DFT results

A neutral missing Pd atom (V_Pd) in intermetallic PdPb₂ (space group I4/mcm) (lead-rich, 24 atoms/cell) was studied in GGA-PBEsol, where its defect formation enthalpy ΔH_f equals 0.1 eV. The (11-20) surface of NaLuS2 (space group R-3m) (5.7 Å film) was studied in DFT-LDA, where its E_vac − E_VBM equals 4.8 eV. The (010) surface of orthorhombic LaTaO₄ (15.0 Å thin film) was studied in GGA-PBE, where its surface energy per unit area equals 0.7 J/m^2. Within GGA-PBE, the (010) surface of As1 Ga1 In1 Sb1 (space group Pmm2) (11.0 Å thin film) is found to have a calculated direct gap E_g,dir of 0.176 eV. Nb1 O9 Se3 Ta5 (space group P31m) was studied in PBE+D3(BJ), where its mass per unit volume equals 8.906 g cm⁻³, its avg. NN distance r_NN equals 2.168 angstrom, its a-axis lattice constant equals 5.311 angstrom, its c equals 10.52 angstrom, its average nearest-neighbor distance around Ta (CN = 3) equals 2.083 angstrom and its average nearest-neighbor distance around Nb (CN = 3) equals 2.139 angstrom. The (11-20) surface of Y2In (space group P63/mmc) (8.0 Å film) was studied in GGA-PBEsol, where its avg. NN distance r_NN equals 3.147 angstrom, its slab thickness between the outermost nuclei equals 5.573 angstrom and its minimum interatomic distance equals 3.023 angstrom. Cu was studied in r2SCAN meta-GGA, where its mean density of states in a window of roughly ±0.2 eV centred on E_F equals 0.285 states/eV per atom and its average Fermi velocity equals 11.49 10⁵ m/s. Within RPBE, Tl2AgTiF6 (space group Fm-3m) (remark: doubtful: it includes the strain energy of another functional's geometry) is found to have a formation energy per atom of -2.3 eV/atom. Within r2SCAN meta-GGA, the (110) surface of CsCl-type TiRu (8.6 Å thin film) is found to have an avg. NN distance r_NN of 2.595 angstrom, a slab thickness between the outermost nuclei of 6.503 angstrom and a minimum interatomic distance of 2.532 angstrom. zinc-blende InSb (space group F-43m) was studied in r2SCAN meta-GGA, where its volume per atom equals 35 Å³ per atom. In experiments on InSb (F-43m), the volume is 33.98 Å³/atom (diffraction). Within PET-OMAD-S (machine-learned potential), rock-salt ZrN (space group Fm-3m) is found to have a compression modulus of 240 GPa. Measurements on ZrN (Fm-3m) find a bulk modulus of 248 GPa. Within r2SCAN+rVV10, a two-dimensional crystal of 2H-MoTe₂ (thickness 1 layer) is found to have a calculated direct gap E_g,dir of 1.170 eV. In experiments on MoTe2 (P63/mmc), the smallest direct gap is 1.06 eV (roughly, as the A exciton's energy, at an unstated temperature, by spectroscopic ellipsometry, on exfoliated multilayer flakes).